DFT results

Calculations on a C atom occupying an O lattice site (C_O) (site 2 of 4) in monoclinic CaGa4O7 (space group C2/c, No. 15) (dopant: C, 7.14%) with GGA-PBEsol (remark: doubtful: two programs disagree under PBEsol) yield a largest local spin magnetic moment μ_spin of 1.048 μB.
Calculations on a neutral Ge monovacancy (V_Ge) (site 3 of 6) in orthorhombic ordered Sn0.25Si0.25Ge0.5 (space group Pmm2, No. 25) (32-atom supercell) with r²SCAN yield a largest local spin magnetic moment μ_spin of 0.000 μB.
Calculations on double perovskite La2NiTiO6(010) (film thickness 8.3 Å) with r²SCAN yield a largest local spin magnetic moment μ_spin of 1.658 μB.
With TASK, we obtain for cubic Ni2SiO4 (space group Fd-3m, No. 227) a largest local spin magnetic moment μ_spin of 1.724 μB. Experiment gives Ni2SiO4 (Pnma) an ordered moment of 2.08 μB (for Ni, the larger of two sites' moments, at 2 K, by neutron diffraction, on a powder).
Calculations on a (111) film of Ti6Al2C (about 14 Å thick (on the ordered crystal's own axes), with In for the outermost Al) with GGA-PBEsol yield a largest local spin magnetic moment μ_spin of 0.294 μB.
Calculations on an In atom occupying a Ru lattice site (In_Ru) in rhombohedral Ba2LaRuO6 (space group R-3, No. 148) (1 of 4 replaced) with r²SCAN (remark: not the ground state) yield a largest local spin magnetic moment μ_spin of 1.612 μB.
With HSE, we obtain for BaSrCo3O5 (space group Imm2) a largest local spin magnetic moment μ_spin of 2.635 μB.
With HSE, we obtain for a thin (0001)-oriented layer of MnAu3 (thickness ≈ 9 Å, Cu substituted for the outermost Au) a largest local spin magnetic moment μ_spin of 4.607 μB.
With HSE, we obtain for W substituting for Mo in Mo4GaS8 (space group F-43m) (6.25% W) a largest local spin magnetic moment μ_spin of 0.212 μB.
With r²SCAN+D3(BJ)-ATM, we obtain for K6CuSi2O8 (space group P-1) a largest local spin magnetic moment μ_spin of 0.609 μB.
Calculations on monoclinic FeTa2O6 (space group C2/m, No. 12) with vdW-DF-cx yield a largest local spin magnetic moment μ_spin of 3.584 μB. As measured, FeTa2O6 (P42/mnm) has an ordered moment of 4.08 μB (for Fe).
With PBEsol+SOC, we obtain for a (11-20) film of Gd2O3 (about 7 Å thick, with Ga for the outermost Gd) a largest local spin magnetic moment μ_spin of 6.722 μB and a largest orbital moment magnitude on any atom of 0.017 μB.